Formula & Space group & Case & experiment & Theory & Mean atomic volume [Å³ per atom] \\
\hline
ordered W$_{0.25}$Mo$_{0.75}$S$_{1.5}$Te$_{0.5}$ & Imm2 & under biaxial strain of +3% in the (010) plane & - & rev-vdW-DF2 & 21.0 \\
zinc-blende GaP & F-43m & - & volume = 20.24 Å³/atom (diffraction) & revPBE & 21.7 \\
rock-salt TiN & Fm-3m & -3% uniaxial strain along [001] & unstrained TiN (Fm-3m): volume = 9.49 Å³/atom (diffraction) & MEAM (force field) & 9.3 \\
VHf$_2$S$_6$ & C2/m & under biaxial strain of +2.4% in the (010) plane & - & PBE+D3(BJ) & 20.7 \\
Co$_6$MgSi$_6$ & P6/mmm & - & - & SevenNet-l3i5 (machine-learned potential) & 12.0 \\
rock-salt LaN & Fm-3m & - & volume = 18.62 Å³/atom (diffraction) & LAK & 19.2 \\
ordered NaTa$_{0.5}$Nb$_{0.5}$O$_3$ & R3 & - & - & PBEsol & 11.9 \\
TaSi & Fm$\bar{3}$m & - & - & PBE & 17.1 \\
Ni$_3$RuSi$_8$ & R$\bar{3}$m & - & - & MACE-MPA-0 (machine-learned potential) & 13.9 \\
SnSSe & P$\bar{6}$m2 & - & - & PBE+D3(BJ) & 22.9 \\
Ga$_4$In$_2$As$_5$Sb & P3m1 & - & - & PBE+D3 & 26.1 \\
VLaCsO$_4$ & P4/nmm & - & - & PBE+U & 16.4 \\
In2GaSbAs2 & P3m1 & - & - & PET-OMAD-S (machine-learned potential) & 28.3 \\
PbZrSr$_2$O$_6$ & Fm$\bar{3}$m & - & - & r²SCAN & 14.6 \\
rutile tin(IV) oxide & P4$_2$/mnm & - & volume = 11.92 Å³/atom (diffraction) & PBE+D3 & 12.5 \\
CsCl-type AuMg & - & P = 12 GPa & AuMg (Pm-3m) at ambient pressure: volume = 17.48 Å³/atom (diffraction) & EAM (force field) & 17.3 \\